First-principles data

| crystal | symmetry | system | experiment | method | result |
|---|---|---|---|---|---|
| tetragonal magnesium manganese germanide MgMnGe | P4/nmm | - | ordered moment = 2.9 μB (powder, for Mn, 2 K, neutron diffraction) | WC | density of states within about 0.2 eV of the Fermi level 0.567 states/eV per atom; spin polarisation near the Fermi level -23.72 %; largest spin moment on one atom 2.094 μB |
| orthorhombic ZrTaMn intermetallic | Imma | - | - | DFT-PBEsol | density of states within about 0.2 eV of the Fermi level 0.777 states/eV per atom |
| cubic TiMoAl intermetallic | F-43m | - | - | WC | density of states within about 0.2 eV of the Fermi level 1.436 states/eV per atom; mean Fermi velocity 2.262 10⁵ m/s |
| K2PdF4 | I4/mmm | -3% biaxial strain in the (001) plane, other dimensions held | - | DFT-PBEsol | density of states within about 0.2 eV of the Fermi level 0.251 states/eV per atom |
| orthorhombic NbMoRuCo intermetallic | Pmmm | - | - | DFT-PBEsol | density of states within about 0.2 eV of the Fermi level 1.082 states/eV per atom; mean Fermi velocity 4.441 10⁵ m/s; shear modulus (Hill average) 82.87 GPa; Young's modulus (Hill average) 225.0 GPa; Poisson's ratio (Hill average) 0.358; longitudinal speed of sound in a polycrystal 6.003 km/s |
| B27 titanium monosilicide | - | +2.25% biaxial strain in the (001) plane | - | revPBE | density of states within about 0.2 eV of the Fermi level 0.319 states/eV per atom |
| A15 trimolybdenum silicide | - | - | - | DFT-PBE | density of states within about 0.2 eV of the Fermi level 0.447 states/eV per atom |
| monoclinic PdIrCo<sub>4</sub>Pt<sub>2</sub> intermetallic | P2/m | - | - | DFT-PBEsol | density of states within about 0.2 eV of the Fermi level 1.129 states/eV per atom; spin polarisation near the Fermi level -51.30 %; largest spin moment on one atom 1.893 μB |
| tetragonal SrFeCO<sub>2</sub> | P4/mmm | - | - | PW91+U | density of states within about 0.2 eV of the Fermi level 0.276 states/eV per atom; spin polarisation near the Fermi level 10.15 %; largest spin moment on one atom 3.248 μB |
| HfTi3Si4 | Pmmm | +3% biaxial strain in the (001) plane | - | DFT-PBEsol | density of states within about 0.2 eV of the Fermi level 0.594 states/eV per atom; energy relative to the unstrained cell 14.54 meV/atom; mean in-plane stress, positive in tension 5.049 GPa |
| B2 TiPt | - | - | - | r²SCAN+rVV10 | density of states within about 0.2 eV of the Fermi level 1.248 states/eV per atom; mean Fermi velocity 4.287 10⁵ m/s |
| monoclinic TiTaAl<sub>6</sub> intermetallic | C2/m | - | - | optB88-vdW | density of states within about 0.2 eV of the Fermi level 0.324 states/eV per atom |
| orthorhombic rhenium boride Re<sub>3</sub>B | Cmcm | at 4 GPa | - | PBE+rVV10L | density of states within about 0.2 eV of the Fermi level 0.564 states/eV per atom |
| tetragonal lead zirconium niobium oxide Pb<sub>2</sub>ZrNbO<sub>6</sub> | P4mm | +2.4% biaxial strain in the (001) plane, other dimensions held | - | DFT-PBEsol | density of states within about 0.2 eV of the Fermi level 0.293 states/eV per atom; energy relative to the unstrained cell 14.12 meV/atom; mean in-plane stress, positive in tension 6.803 GPa |
| tetragonal TaWCo<sub>6</sub> intermetallic | P4/mmm | -3.6% uniaxial strain along [110], other dimensions held | - | DFT-PBEsol | density of states within about 0.2 eV of the Fermi level 0.938 states/eV per atom; largest spin moment on one atom 0.000 μB |
| trigonal Ti<sub>3</sub>Mo<sub>2</sub>Cu<sub>5</sub> intermetallic | P3m1 | at 5 GPa | - | DFT-PBEsol | density of states within about 0.2 eV of the Fermi level 0.918 states/eV per atom |